First-principles data

## MgYPd5P2 (P4/mmm, #123), Ni_Pd (14-fold site), sublattice concentration 1/20
r2SCAN+rVV10 results
density of electronic states g(E) within roughly 0.4 eV on either side of the Fermi level: 0.262 states/eV per atom

## Sr3MgIn (Cmcm, #63)
hybrid DFT (HSE06) results
remark: doubtful: it includes the strain energy of another functional's geometry
ΔEf: -0.23 eV/atom

## ordered W0.5Mo1.5C (P2, #3), neutral O_i, relative to the pure elements, supercell of 24 atoms
DFT (r2SCAN) results
formation energy: -0.15 eV

## FrK2As (Fm-3m, #225)
DFT (r2SCAN) results
calculated minimum direct energy gap: 1.093 eV

## FeCo2PtNi4 (Pmmm, #47)
DFT (r2SCAN) results
density of electronic states g(E) within roughly 0.4 eV on either side of the Fermi level: 0.733 states/eV per atom
spin polarisation of the electronic states near the Fermi level: -63.05 %
largest atomic spin magnetic moment: 3.051 Bohr magnetons

## Zr2Co3Si4 (P2_1/c, #14), Ta_Zr, sublattice concentration 1/8
DFT (r2SCAN) results
remark: doubtful: it includes the strain energy of another functional's geometry
substitution energy: 0.91 eV

## TiTaV2Ge2 (P4mm), Pb substituting for Ta, 1 in 4
DFT (r2SCAN) results
lattice constant a: 3.653 Å
cell length c: 7.006 Å
mean dopant-site bond length (CN = 5): 2.786 Å
volumetric strain based on volume per atom: 3.570 %

## Ruddlesden-Popper strontium orthotitanate, Er_Sr, sublattice concentration 1/10
DFT (PBEsol) results
calculated max. energy gap near EF: 1.017 eV
calculated E_LUMO − E_HOMO: 0.000 eV
experiment: undoped Sr2TiO4 (I4/mmm): band gap = 3.52 eV (powder, 295 K, diffuse reflectance)

## (11-20)-oriented Y2InP surface (R-3m, #166), film 7.7 angstroms in thickness
SevenNet-0 (machine-learned potential) results
specific surface energy: 0.95 J m⁻²

## GaAl2BAs4 (Pmm2, #25), neutral As_Al, supercell size: 64 atoms
DFT-LDA results
calculated max. energy gap near EF: 0.389 eV
calculated E_LUMO − E_HOMO: 0.000 eV

## delafossite AgInO2 (R-3m), Hf substituting for Ag, 1 in 7
DFT (r2SCAN) results
remark: doubtful: the run may have ended in a false, metastable or unconverged electronic or spin state
net spin magnetic moment per cell: 0.493 Bohr magnetons

## TaNiGa (P-62m), (10-10) surface, 10.9 Å film
HISS results
density of electronic states g(E) within roughly 0.2 eV on either side of the Fermi level: 0.602 states/eV per atom